At the mBEEF level, a neutral tantalum-on-hafnium antisite (TaHf) (site 3 of 4) in triclinic TaHf<sub>4</sub>SSe<sub>9</sub> (P1) (30-atom cell) shows a density of states within about 0.4 eV of the Fermi level of 0.225 states/eV per atom.
According to r²SCAN+SOC, a neutral tantalum-on-niobium antisite (TaNb) in tetragonal Mo<sub>6</sub>NbTa (P4/mmm) (32-atom cell) has a density of states within about 0.4 eV of the Fermi level of 0.489 states/eV per atom.
According to LDA, the (110) surface of Y3Cu4Zn2 (C2/m) (11.6 Å film) has a theoretical band gap of 0.00 eV.
According to r²SCAN, hexagonal AlCu<sub>3</sub>La<sub>2</sub> (P6<sub>3</sub>/mmc) has a density of states within about 0.4 eV of the Fermi level of 0.466 states/eV per atom.
At the r²SCAN level, trigonal InCr<sub>2</sub>Cl<sub>6</sub>(11-20) surface (P-31m) (6.2 Å film) shows a mean distance to the nearest neighbour of 2.387 Å, a distance between the film's outermost nuclei of 5.596 Å and a shortest distance between two atoms of 2.292 Å.
At the HSE06 level, tetragonal Cu<sub>2</sub>Y<sub>2</sub>Mg(100) surface (P4/mbm) (7.6 Å film) shows a work function of 3.29 eV.
According to r²SCAN+D3(BJ), monoclinic GaIn<sub>7</sub>Se<sub>6</sub>S<sub>2</sub> (Pm) has a lattice constant a of 6.840 Å, a lattice constant b of 3.947 Å and a lattice constant c of 16.75 Å.
At the HSE06+D3 level, Ga2Te5 (Cmc21) shows a theoretical band gap of 1.30 eV. As measured, Ga2Te5 (I4/m) has a smallest direct gap of 1.36 eV (film, optical absorption corrected for scattering).
At the N12 level, a neutral In vacancy (site 2 of 3) in In3Ga4P6As (Cm) (28-atom cell, from the pure elements) (remark: doubtful: it includes the strain energy of another functional's geometry) shows a formation energy of 4.46 eV.
At the HSE06 level, a neutral magnesium vacancy (VMg) (site 2 of 2) in tetragonal Mg<sub>5</sub>Ca<sub>2</sub>As<sub>3</sub>N<sub>2</sub> (I4/mmm) (24-atom cell, from the pure elements) (remark: doubtful: it includes the strain energy of another functional's geometry) shows a formation energy of 4.87 eV.
According to PET-OMat-S+D3(BJ) (machine-learned potential), a substitutional cadmium impurity at the indium site (CdIn) in cubic InPdZrLi (F-43m) (1 in 8) has a substitution energy of 0.72 eV.
At the r²SCAN level, a substitutional gallium impurity at the indium site (GaIn) (site 1 of 2) in rhombohedral HfIn<sub>2</sub>MgO<sub>6</sub> (R3) (1 in 8) shows a lattice constant a of 5.357 Å, a lattice constant c of 14.38 Å, a mean distance from the doped site to its 6 nearest neighbours of 2.072 Å and a change in volume per atom of -1.419 %.
According to HSE06, Li2PtO3 (C2/m) has an electron effective mass of 1.22 electron masses.
According to r²SCAN, a substitutional cadmium impurity at the zirconium site (CdZr) in rock salt ZrC (1 in 16) has a density of states within about 0.4 eV of the Fermi level of 0.228 states/eV per atom.
At the MACE-MPA-0 (machine-learned potential) level, FePt4Pd (P4/mmm) (remark: without LO-TO splitting) shows a highest zone-center phonon of 248 cm⁻¹.
At the HSEsol level, tetragonal Al<sub>3</sub>Cu<sub>4</sub>W(110) surface (P4/mmm) (5.8 Å film) shows a work function of 4.53 eV.